Simulation summary

| crystal | space group | system | observed | functional | remark | ω_max(Γ) [cm⁻¹] |
|---|---|---|---|---|---|---|
| Al4N3P | P3m1 | at 9 GPa | - | HSE | without LO-TO splitting | 833 |
| B20 CoSi | P213 | -1.5% uniaxial strain along [111] | unstrained CoSi (P213): highest zone-centre phonon 420 cm⁻¹ (single crystal, infrared reflectivity) | r²SCAN | without LO-TO splitting | 454 |
| PbZn3S4 | P-43m | - | - | AM05+U | without LO-TO splitting | 301 |
| V₃ScN₄ | Cmmm | - | - | PET-OMat-S (machine-learned potential) | without LO-TO splitting | 661 |
| PtBa₂O₄ | Cmmm | - | - | SG4 | without LO-TO splitting | 519 |
| B5N4As | Imm2 | - | - | GFN1-xTB (tight binding) | without LO-TO splitting | 1067 |
| InZn5 | P4/mmm | - | - | HSE | without LO-TO splitting | 158 |
| Zr3Zn | Pm-3m | - | - | WC | without LO-TO splitting | 203 |
| PtCu | Pm-3m | - | - | HSE | without LO-TO splitting | 212 |
| HfZrO4 | Pc | +0.5% biaxial strain in the (001) plane | - | r²SCAN | without LO-TO splitting | 727 |
| TcBa₂H₇ | Cm | under +6.75% shear between [001] and [010] | - | r²SCAN | doubtful: the cell may not be fully relaxed; without LO-TO splitting | 1958 |
| NbZrSi₂Sb₂ | P4mm | - | - | r²SCAN | without LO-TO splitting | 337 |